Simulation summary

wurtzite CdTe, initialized in the wurtzite phase
functional: bond-order (force field)
volume: 34.1 Å3/atom
measured: CdTe (F-43m): volume = 34.01 Å³/atom (diffraction)

Ru5Si3 [Pbam, no. 55]
functional: DFT (PBEsol)
first-shell Si bond distance (max.): 3.073 Å

NiPd2PtSi4 [Pm, no. 6], uniaxial [010] strain of +3%, laterally clamped
functional: DFT (PBE)
DOS near E_F (about ±0.2 eV): 0.268 states/eV per atom

CaSO4 [F-43m, no. 216]
functional: DFT (PBE)
remark: without LO-TO splitting
ω_max(Γ): 1075 cm^-1
measured: CaSO4 (Cmcm): highest zone-centre phonon = 1160 cm⁻¹ (Raman)

BiOBr [Pnma, no. 62], +1.5% (001) biaxial strain
functional: r2SCAN meta-GGA
remark: without LO-TO splitting
ω_max(Γ): 504 cm^-1

Ta3B2Si [P-3m1, no. 164]
functional: PET-OMAD-S (machine-learned potential)
remark: without LO-TO splitting
ω_max(Γ): 657 cm^-1

MoGeSi [I4mm, no. 107], -1.5% (001) biaxial strain
functional: DFT (PBEsol)
unit-cell edge length a: 3.197 Å
cell length c: 8.069 Å
theoretical density: 7.919 g/cm³
mean distance to the closest neighbouring atom: 2.608 Å
shortest Si nearest-neighbour distance: 2.595 Å
first-shell Si bond distance (max.): 2.761 Å

BiNa3O4 [Cmmm, no. 65], (001) plane strained biaxially by -2.4%, remaining dimensions unchanged
functional: DFT (PBEsol)
remark: without LO-TO splitting
ω_max(Γ): 568 cm^-1

HfZrO4 [Cm]
functional: mBJ
theoretical band gap: 5.45 eV

SrAg2 [Imma], +3% biaxial strain in the (001) plane, other dimensions held
functional: SevenNet-l3i5 (machine-learned potential)
strain energy E_s: 11.47 meV/atom
average in-plane normal stress (+ tensile, − compressive): 2.084 GPa

MnP-type FeAs [Pnma]
functional: DFT (PBEsol)
theoretical density: 8.406 g/cm³
mean distance to the closest neighbouring atom: 2.304 Å
unit-cell edge length a: 5.384 Å
unit-cell parameter b: 3.219 Å
cell length c: 5.962 Å
⟨d⟩ from the As site to its 8 NNs: 2.491 Å
measured: density = 7.85 g/cm³ (orthorhombic), a = 5.439, b = 3.373, c = 6.028 Å (diffraction, on the paper's own axes)

tetragonal perovskite TiBaO3, uniaxial strain ε = -0.5% along [001]
functional: rigid-ion Morse (force field)
remark: doubtful
wavenumber of the lowest-lying optical phonon at the Brillouin zone centre (negative if imaginary): 192.0 cm^-1

SiGe [P63/mmc, no. 194]
functional: revPBE
DOS near E_F (about ±0.2 eV): 0.374 states/eV per atom
average v_F: 11.18 10⁵ m/s
E − E(P-3m1): 329.5 meV/atom

beta-tridymite SiO2, under an applied pressure of 4 GPa
functional: BKS (force field)
volume: 16.6 Å3/atom
measured: SiO2 (P63/mmc) at ambient pressure: volume = 15.23 Å³/atom (diffraction)

BaSb2O6 [P-31m, no. 162]
functional: DFT (PBEsol)
theoretical band gap: 3.01 eV

WTiYbO6 [P4mm, no. 99]
functional: r2SCAN meta-GGA
volume: 12.7 Å3/atom

Al2InSb3 [P3m1, no. 156], uniaxial strain ε = +1.5% along [1-100]
functional: PBE0
theoretical minimum direct band gap: 1.646 eV

CdPbCs2Br6 [P4/mmm, no. 123]
functional: HSE06 hybrid DFT
theoretical minimum direct band gap: 2.682 eV

wurtzite BN, +1.6% (10-10) biaxial strain
functional: r2SCAN+D3(BJ)-ATM
static dielectric constant κ: 7.0
measured: unstrained BN (phase not stated): static permittivity = 4.15 (283 K, at 10 kHz)

MnMgO2 [P3m1, no. 156]
functional: r2SCAN meta-GGA
remark: not the ground state
largest atomic spin magnetic moment: 4.460 μB

B33 ZrNi [Cmcm]
functional: PW91
DOS near E_F (about ±0.2 eV): 0.721 states/eV per atom
average v_F: 3.150 10⁵ m/s

WMoSe4 [P-6m2], +1.6% biaxial strain in the (0001) plane
functional: PBE+D3(BJ)
m_h* (harmonic average over directions): 0.788 m₀
strain energy E_s: 6.746 meV/atom
average in-plane normal stress (+ tensile, − compressive): 3.422 GPa

SnFeCa [Imm2, no. 44]
functional: DFT (PBE)
volume: 22.7 Å3/atom

MgNiTi2O6 [R3], +1% biaxial strain in the (0001) plane
functional: HSE06 hybrid DFT
magnetic moment per atom: 0.20 μB/atom

MnCuKN2 [P-4m2, no. 115]
functional: SevenNet-0 (machine-learned potential)
single-crystal elastic constant C44: 3.58 GPa

B6N5P [R3, no. 146], -2.4% (0001) biaxial strain
functional: DFT (PBEsol)
static dielectric constant κ: 7.6

PtFeSb [P-62m, no. 189]
functional: AM05
theoretical band gap: 0.00 eV

Zn2SbI [P-6m2, no. 187], under an applied pressure of 0.5 GPa
functional: rVV10
remark: without LO-TO splitting
ω_max(Γ): 130 cm^-1

SnGe [P63mc, no. 186], uniaxial strain ε = +1.2% along [0001]
functional: GFN1-xTB (tight binding)
strain energy E_s: 1.238 meV/atom
applied uniaxial stress (σ > 0 for tension): 1.042 GPa

Pt [Fm-3m]
functional: DFT-LDA
bulk modulus B_0: 303 GPa
measured: bulk modulus = 278.3 GPa (300 K)

MnFeP2O6, sheet
functional: r2SCAN meta-GGA
magnetic moment per atom: 0.90 μB/atom

HfSi3C4 [P3m1, no. 156]
functional: r2SCAN meta-GGA
volume: 11.6 Å3/atom